Boltzmann equation in PET-MAD, on a structure that the potential relaxed and DFT didn't run on perovskite sodium antimonate (Pnma), temperature: 300 finished: ratio of coherences' conductivity κC to total lattice thermal conductivity at room temperature (Boltzmann equation, machine-learned force field) = 7 %, fractional four-phonon scattering rate Γ4/Γ_tot of heat-carrying phonons at room temperature from the Boltzmann transport equation (BTE) using an ML interatomic potential = 12 %, Λ50 at room temperature (phonon BTE, MLIP) = 25.2 nm
DFT-r2SCAN run on SnLa2S5 (Pbam) finished: theoretical energy gap = 0.20 eV
DFT-r2SCAN run on ZnLi2Se2 (P3m1) finished: mean time between polar phonon emissions by a hot electron = 12.3 fs, hot-electron cooling rate −dE/dt from polar LO-phonon emission = 2.232 eV/ps, hot-electron effective mass = 0.190 m₀, mean time between polar-phonon emission events for a hot hole = 5.2 fs, hot-hole cooling rate due to polar phonons = 5.314 eV/ps, hot-carrier effective mass (holes) = 1.279 m₀
Boltzmann equation in PET-MAD, on a structure that the potential relaxed and DFT didn't run on ReCuN2 (P6_3/mmc), temperature: 300 finished: ratio of coherences' conductivity κC to total lattice thermal conductivity at room temperature (Boltzmann equation, machine-learned force field) = 0.0 %, fractional four-phonon scattering rate Γ4/Γ_tot of heat-carrying phonons at room temperature from the Boltzmann transport equation (BTE) using an ML interatomic potential = 10 %, Λ50 at room temperature (phonon BTE, MLIP) = 218.1 nm
r2SCAN+rVV10 with independent particles and HSE06's gap run on SnRb2O2 (P2_12_12_1) finished: independent-particle electronic dielectric constant = 3.68, νd = 10.2, polarization-dependent absorption edge shift = 0.24 eV, maximum theoretical power conversion efficiency (PCE) of a solar absorber layer 500 nm thick = 3.6 %, absorption coefficient at 589 nm = 0.00 per μm
DFT-r2SCAN run on In8NiK (Fm-3m) finished: E_f = -0.08 eV/atom
PET-OMat run on Ni2ScLiH6 (Fm-3m) finished: MLIP-predicted thermal pressure coefficient αK_T at room temperature = 2.83 MPa/K
DFT-r2SCAN run on SnZrF6 (Fm-3m) finished: D_calc = 3.13 g/cm^3, decomposition energy ΔEd (compound minus competing phases) = 82 meV per atom, E_coh = 5.13 eV/atom; vs measured: SnZrF6 (phase not stated): density 4.21 g/cm³ (298 K)
r2SCAN+rVV10 run on Sc4NI5 (C2/m) finished: D_calc = 5.06 g/cm^3, decomposition energy ΔEd (compound minus competing phases) = 48 meV per atom, E_coh = 4.25 eV/atom, total density of states (TDOS) at EF = 0.18 per eV per atom
DFT-r2SCAN run on lithium zinc germanate (I-4m2) finished: cell volume per atom = 8.9 A^3/atom
optB86b-vdW run on AlYSi (Cmcm) finished: D_calc = 4.08 g/cm^3, total density of states (TDOS) at EF = 0.30 per eV per atom
DFT-HSE06 run on Li2MoO4 (Fd-3m) finished: theoretical energy gap = 5.47 eV
r2SCAN+D4 run on uranium trioxide (P6_3/mmc) finished: theoretical energy gap = 2.08 eV; vs measured: UO3 (Pm-3m): band gap 2.17 eV (experimental value quoted from Idriss)
r2SCAN+D4 run on TaNS (Pmmn) finished: electron DOS mass = 2.45 m₀, minimum energy separation to the next conduction band for states near the CBM = 0.00 eV, smallest principal value of the conduction-band effective mass tensor = 0.29 m₀, effective electron mass mn* in the direction of largest mass = 7.17 m₀, splitting between the lowest and next conduction bands at the conduction band minimum = 0.18 eV, hole density-of-states effective mass = 0.46 m₀
scattering in proportion to the density of states in r2SCAN with spin-orbit coupling run on UPtO4 (C2/m), temperature: 600, doping: 20 finished: Seebeck coefficient at 600 K and an electron concentration of 10²⁰ cm⁻³ with a scattering rate proportional to the density of states = -392 μV/K, thermopower at p = 10²⁰ cm⁻³ and T = 600 K with a scattering rate proportional to the density of states = 282 μV/K
DFT-r2SCAN run on NiGeSe (P2_13) finished: net spin moment = 0.00 μB per atom